First-principles data

compound; symmetry; system; method; remark; result; experimental value
monoclinic YBS3; #12; -; GGA-PBEsol; without LO-TO splitting; highest Γ-point phonon frequency 686 cm⁻¹; -
orthorhombic Ca2SbF; #59; -; WC; -; mean atomic volume 24.8 Å3/atom; -
β-HfMo2O8; -; -; r2SCAN+SOC; -; calculated bandgap 3.32 eV; -
tetragonal BaPtAl3; #107; -; LDA; -; density of states within about 0.2 eV of the Fermi energy 0.546 states/eV per atom; -
hexagonal WN2; #187; +2.4% biaxial strain in the (10-10) plane; GGA-PBEsol; -; calculated bandgap 0.86 eV; -
rhombohedral Sn3SeS5; #146; -2.25% uniaxial strain along [11-20], other dimensions held; r2SCAN+D3(BJ); -; "mean nearest-neighbour (NN) spacing 2.556 Å; d_min(Sn–first shell) 2.541 Å; d_max from Sn to its first coordination shell 2.679 Å"; -
hexagonal LuNiZn4; #187; -; HSE12s; -; calculated bandgap 0.00 eV; -
cubic TiMo2V; #216; -; AM05; -; "density of states within about 0.2 eV of the Fermi energy 1.260 states/eV per atom; average Fermi velocity 4.456 10⁵ m/s"; -
tetragonal Ga2AlNP2; #119; -1.5% uniaxial strain along [001]; GGA-PBEsol; without LO-TO splitting; highest Γ-point phonon frequency 511 cm⁻¹; -
cubic ordered Hg0.75Mg0.25S; #215; -; GGA-PBEsol; -; effective mass of electrons 0.05 mₑ; -
tetragonal Hf3PdAg2; #123; -; r²SCAN; -; "calculated density 12.49 g/cc; mean nearest-neighbour (NN) spacing 2.904 Å; unit cell dimension a 3.459 Å; cell parameter along the c axis 9.528 Å; avg. 1NN shell distance (Hf site) 3.062 Å"; -
rhombohedral MgSnSe2; #166; at 2 GPa; SOGGA; -; density of states within about 0.2 eV of the Fermi energy 0.045 states/eV per atom; -
marcasite-type NiAs2; -; -; GGA-PBEsol; -; mean atomic volume 16.0 Å3/atom; volume 16.29 Å³/atom (diffraction)
Ba2GaTaO6; Fm-3m; -; MACE-MPA-0+D3(BJ) (machine-learned potential); -; "v_L (polycrystal) 5.882 km/s; aggregate shear-wave velocity V_S 3.314 km/s; Θ_D (elastic) 463.3 K"; -
HfZr4; Immm; -2% biaxial strain in the (010) plane; r²SCAN; -; "unit cell dimension a 3.071 Å; lattice parameter b 5.143 Å; cell parameter along the c axis 14.12 Å; calculated density 8.092 g/cc; mean nearest-neighbour (NN) spacing 2.929 Å; d_min(Zr–first shell) 2.841 Å"; -
Lu2InGe; Amm2; -; GGA-PBEsol; -; "Poisson's ratio (Voigt–Reuss–Hill average) 0.258; v_L (polycrystal) 3.802 km/s; aggregate shear-wave velocity V_S 2.171 km/s; Θ_D (elastic) 252.5 K"; -
tetragonal In2PBi; #122; -; PET-OMAD-S (machine-learned potential); without LO-TO splitting; highest Γ-point phonon frequency 300 cm⁻¹; -
tetragonal ordered AlP0.5As0.25Sb0.25; #82; -; GFN1-xTB (tight binding); -; mean atomic volume 22.1 Å3/atom; -
tetragonal Rh4NiPtAl6; #139; -; HSE03; -; mean atomic volume 13.1 Å3/atom; -
ZnIn2Se4; P-42m; -; r²SCAN; without LO-TO splitting; highest Γ-point phonon frequency 213 cm⁻¹; -
Ba5Sb3P; Cmc21; -; PET-OMAD-S (machine-learned potential); -; formation energy per atom -1.02 eV/atom; -
orthorhombic Hf2Sn; #65; +2% biaxial strain in the (100) plane; GGA-PBEsol; -; mean atomic volume 21.3 Å3/atom; -
rhombohedral AgTaCl6; #148; +0.75% biaxial strain in the (0001) plane; GGA-PBEsol; -; lowest zone-center optical phonon frequency (negative if imaginary) 45.22 cm⁻¹; -
Zr6C2O; P-31m; -; GGA-PBEsol; -; calculated bandgap 0.00 eV; -